Q: What does DFT (r2SCAN) give for hexagonal InNi2 (1.5 GPa)?
A: The volumetric change is -0.935 %.

In the lab, LuH2 (Fm-3m) shows a volume of 10.62 Å³/atom (diffraction).
Q: What does PET-MAD-S 1.6 (machine-learned potential) give for fluorite-type LuH2 (Fm-3m)?
A: The mean atomic volume is 10.3 Å³/atom.

Q: What does WC give for TaNb3As2P2 (Pmm2) (remark: doubtful: it includes the strain energy of another functional's geometry)?
A: The formation enthalpy is -0.87 eV atom⁻¹.

Task: estimate the DFT (r2SCAN) result for ZrTi3Si2Ge2 (Pmmm) (at 12 GPa).
Answer: N(E) within ~0.2 eV of EF 0.488 states/eV per atom